EAM (force field) run on W3Mo (space group P2/m, #10), -1.5% [100] uniaxial strain finished: mean atomic volume = 16 Å^3/atom
PET-MAD-S 1.6 (machine-learned potential) run on SnPb3Ge4 (space group P3m1) finished: mean atomic volume = 31 Å^3/atom
rev-vdW-DF2 run on α-germanium selenide finished: mean atomic volume = 23 Å^3/atom; vs experiment: volume 22.57 Å³/atom (diffraction)
SCAN run on Ag (space group R-3m) finished: mean atomic volume = 17 Å^3/atom; vs experiment: Ag (Fm-3m): volume 17.06 Å³/atom (diffraction)
DFT (r2SCAN) run on ZnSnO3 (zinc metastannate) (space group C2/m, #12) finished: mean atomic volume = 12 Å^3/atom
PBE+D4 run on In2BAlN4 (space group I-4, #82), biaxially strained by -2% in the (001) plane finished: mean atomic volume = 11 Å^3/atom
MACE-MPA-0 (machine-learned potential) run on LaBiAl2O6 (space group R32, #155) finished: mean atomic volume = 11 Å^3/atom
DFT (PBE) run on InScO3 (space group R3c, #161) finished: mean atomic volume = 13 Å^3/atom
MACE-MPA-0 (machine-learned potential) run on YNi2Si2 (space group I4/mmm), at 4 GPa finished: mean atomic volume = 15 Å^3/atom; vs experiment: YNi2Si2 (I4/mmm) at ambient pressure: volume 14.97 Å³/atom (diffraction)
MACE-MPA-0 (machine-learned potential) run on Li2Ni2CS (space group P4mm, #99) finished: mean atomic volume = 13 Å^3/atom
DFT (r2SCAN) run on YHf2Zr (space group Pmm2, #25) finished: mean atomic volume = 25 Å^3/atom
PET-MAD-S 1.6+D3(BJ) (machine-learned potential) run on cesium silver indium chloride double perovskite finished: mean atomic volume = 29 Å^3/atom; vs experiment: volume 28.68 Å³/atom (213 K, diffraction)
PET-MAD-S 1.6 (machine-learned potential) run on In2AlNSb2 (space group I-4m2) finished: mean atomic volume = 26 Å^3/atom
DFT (LDA) run on Si2GeSn (space group Pmma), +1.6% uniaxial strain along [100] finished: mean atomic volume = 24 Å^3/atom
CHGNet 0.3.0 (machine-learned potential) run on Ta3Ni3GeSi2 (space group P-62m, #189), P = 12 GPa finished: mean atomic volume = 13 Å^3/atom
EAM (force field) run on FeCoPtNi (space group Pmmm) finished: mean atomic volume = 12 Å^3/atom